- orthorhombic Cr2AsSb [Pmn21], (100) surface, film thickness 7.3 Å: PBEsol work function 4.6 eV
- orthorhombic gallium aluminum phosphide (Ga2AlP3) [Imm2], (100) surface, film thickness 11.7 Å: r²SCAN+D3(BJ) ionization energy 5.7 eV
- TiPdSi2 [Pmc21], (010) surface, 9.5 Å film: optB88-vdW DOS within ~0.2 eV of E_F 0.542 states/eV per atom
- trigonal intermetallic AuCu2 [P-3m1], (11-20) surface, film thickness 4.1 Å: PBE DOS within ~0.2 eV of E_F 0.329 states/eV per atom
- rhombohedral tin cadmium telluride (SnCdTe2) [R-3m], (11-20) surface, film thickness 4.4 Å: PBEsol electron affinity χ 4.1 eV
- orthorhombic Sb2Se3 (antimony triselenide) [Pnma], two-dimensional (2D) nanosheet, thickness of 2 layers: r²SCAN+D4 ionization energy 5.1 eV; vs experimental value: Sb2Se3 (orthorhombic, Pbnm setting, Pnma): ionisation energy 5.13 eV ((100) face, XPS valence band edge and secondary electron cut-off)
- monoclinic indium gallium aluminum nitride (InGaAlN3) [P21], (001) surface, film thickness 9.8 Å: r²SCAN ionization energy 6.3 eV
- monoclinic magnesium cadmium zinc oxide (Mg2CdZnO4) [Cm], neutral Cd-on-Zn antisite (CdZn) (site 2 of 2), vs. pure elements, 32 atoms/cell: MACE-MPA-0 (machine-learned potential) defect formation enthalpy ΔH_f 0.8 eV
- β1-NiZn, (110) surface, film thickness 11.5 Å: PBEsol (remark: doubtful: it includes the strain energy of another functional's geometry) γ_surf 1.9 J m-2
- monoclinic SnSSe [P21/m], two-dimensional (2D) nanosheet, 1-layer: PBE+D3 heat of formation -0.3 eV atom⁻¹
- brookite titanium dioxide, Sb on the Ti site (SbTi), 1-in-16 replacement: MACE-MPA-0 (machine-learned potential) substitution energy 5.4 eV
- MnP-type palladium monosilicide: MACE-MPA-0 (machine-learned potential) mean atomic volume 15 Å³/atom; vs experimental value: volume 14.51 Å³/atom (diffraction)
- frohbergite (iron ditelluride): PET-OMat-S (machine-learned potential) mean atomic volume 21 Å³/atom; vs experimental value: volume 21.44 Å³/atom (diffraction)
- monoclinic AlB3N2P2 [Cm], two-dimensional (2D) nanosheet, thickness of 2 layers: PBEsol+D3 (remark: doubtful) ionization energy 5.4 eV
- cubic Cs2NbSbO6 [Fm-3m]: PBEsol (remark: doubtful: the cell and its end members may not have kept one structure) CsSbO3–CsNbO3 mixing energy (Pm-3m endmembers as reference) -36.29 meV per atom
- zinc-blende cadmium sulphide [F-43m], (110) surface, film thickness 6.3 Å: rSCAN (remark: doubtful: it includes the strain energy of another functional's geometry) γ_surf 0.5 J m-2
- orthorhombic RhGe (rhodium germanide) [Pnma], (100) surface, film thickness 5.7 Å: PBE work function 4.8 eV
- Sn2S3Te [P3m1], Sb substituting for Te, 1 in 4: PBE+D3(BJ) substitution energy 0.0 eV
- Cu [Fm-3m], (311) surface, 9.7 Å film: PBE (remark: doubtful: it includes the strain energy of another functional's geometry) γ_surf 1.5 J m-2; vs experimental value: Cu (fcc, Fm-3m): mean surface energy 1.7 J/m²
- rock-salt NbC [Fm-3m], (001) surface, 6.7 Å film: PBE work function 3.5 eV; vs experimental value: NbC (Fm-3m): work function 3.8 eV
- tetrataenite (NiFe), (110) surface, film thickness 3.5 Å: EAM (force field) γ_surf 1.9 J m-2
- cubic SnS2 (tin disulfide) [Fd-3m], (001) surface, film thickness 10.6 Å: PBE electron affinity χ 5.1 eV; vs experimental value: SnS2 (2H polytype, hexagonal layered, P-3m1): electron affinity 4.16 eV (single crystal, (001) face, 300 K, IPES and XPS secondary electron cut-off)
- monoclinic titanium zinc telluride (TiZnTe4) [P2/m], neutral Te vacancy defect (VTe) (4-fold site), vs. pure elements, 24 atoms/cell: PBE (remark: doubtful: it includes the strain energy of another functional's geometry) defect formation enthalpy ΔH_f 0.8 eV
- tetragonal B2AsN [P-4m2]: LDA G_H 189.9 GPa, Young's modulus E in the Hill approximation 439.4 GPa, BAs–BN mixing energy (F-43m endmembers as reference) 704.5 meV per atom, ν (Hill average) 0.157, polycrystalline P-wave velocity 9.669 km/s, aggregate shear-wave velocity V_S 6.166 km/s